{"formula": "calcium acetylide-III", "sg": "C2/m", "xc": "r2SCAN meta-GGA", "atomic volume [Å3/atom]": 16, "observed": "CaC2 (P-1): volume = 16.32 Å³/atom (diffraction)"}
{"formula": "(110) spinel zinc gallate surface", "sg": "Fd-3m", "xc": "r2SCAN meta-GGA", "surface energy per unit area [J m⁻²]": 1.7}
{"formula": "Co2Cr", "sg": "Cmcm", "xc": "r2SCAN meta-GGA", "ρ [g/cc]": 8.50, "energy relative to the most stable decomposition products [meV atom⁻¹]": 242, "cohesive energy (E_coh) [eV/atom]": 4.07, "total density of states (TDOS) at E_F [per eV per atom]": 0.66}
{"formula": "Cu4Ge2Nd3Sn2", "sg": "Immm", "xc": "r2SCAN meta-GGA", "phonon-limited resistivity along the most conductive direction at room temperature [μΩ·cm]": 13.64}
{"formula": "(10-1) Ag5Au4Sn surface", "sg": "P-1", "xc": "r2SCAN meta-GGA", "electron work function [eV]": 4.5}
{"formula": "Mg3MoN4", "sg": "Pmn21", "xc": "HSE06 hybrid DFT", "magnetization M [μB/atom]": 0.0}
{"formula": "C6Cr23", "sg": "Fm-3m", "xc": "r2SCAN meta-GGA", "remark": "the magnetic order is undecided", "magnetization M [μB/atom]": 0.1}
{"formula": "Fe8MnO16Zn3", "sg": "R3m", "case": "temperature: 300", "xc": "r²SCAN+U", "remark": "without scattering by spins", "directionally averaged isotopically pure lattice thermal conductivity κ_lat at room temperature from the Boltzmann transport equation with r²SCAN+U [W/(m K)]": 18.11}
{"formula": "orthorhombic CuS", "sg": "Cmcm", "xc": "rev-vdW-DF2", "calculated electronic band gap [eV]": 0.0}
{"formula": "Ba3Cu4As4", "sg": "C2/m", "case": "(80-1) surface", "xc": "r2SCAN meta-GGA", "surface energy per unit area [J m⁻²]": 0.7}
{"formula": "FeSbO4 (iron(III) antimonate)", "sg": "Cmmm", "case": "(010) facet", "xc": "r²SCAN+U", "ionization potential (IP) [eV]": 8.0}
{"formula": "Ag2Ga2Te3Se", "sg": "C2", "case": "(11-1) surface", "xc": "r2SCAN meta-GGA", "surface energy per unit area [J m⁻²]": 0.3}